First-principles data

DFT (PBE) run on NaBiSe2 (space group P4/mmm) finished: volume = 26.5 A^3/atom
MACE-MPA-0 (machine-learned potential) run on yttrium scandium gallium oxide (Y2ScGaO6) (space group R3, rhombohedral) finished: volume = 13.0 A^3/atom
DFT (PBE) run on ordered Ga0.5Al0.5As0.5Sb0.5 (space group R3m, rhombohedral), +1% biaxial strain in the (0001) plane finished: volume = 27.1 A^3/atom
Stillinger-Weber (force field) run on ordered Cd0.75Zn0.25Te0.5Se0.5 (space group Cmm2, orthorhombic), +1% biaxial strain in the (010) plane finished: volume = 29.7 A^3/atom
PET-OMat-S (machine-learned potential) run on ordered In0.25Ga0.75Sb (space group I-42m, tetragonal), I-42m order finished: volume = 31.6 A^3/atom
DFT (PBE) run on zirconium cobalt nickel silicide (Zr3Co2Ni2Si5) (space group Pmm2, orthorhombic) finished: volume = 15.7 A^3/atom
DFT (PBEsol) run on ordered Ta0.5Nb0.5As0.25P0.75 (space group Cm, monoclinic), +2.4% biaxial strain in the (010) plane finished: volume = 16.3 A^3/atom
PW91 run on ZrSiO4 (space group F-43m) finished: volume = 23.7 A^3/atom [expt.: ZrSiO4 (I41/amd): volume 10.95 Å³/atom (diffraction)]
PET-OMat-S (machine-learned potential) run on PbSnSTe (space group R3m), +1.2% biaxial strain in the (0001) plane finished: volume = 30.2 A^3/atom
PBEsol+D3(BJ) run on cuprite Cu2O, +2.4% biaxial strain in the (001) plane finished: volume = 12.3 A^3/atom [expt.: unstrained Cu2O (Pn-3m): volume 12.96 Å³/atom (diffraction)]
CHGNet 0.3.0 (machine-learned potential) run on TiSi2O6 (space group C222, orthorhombic), -2% biaxial strain in the (001) plane finished: volume = 15.8 A^3/atom
MACE-MPA-0 (machine-learned potential) run on VTi3Si8 (space group Pmm2) finished: volume = 13.9 A^3/atom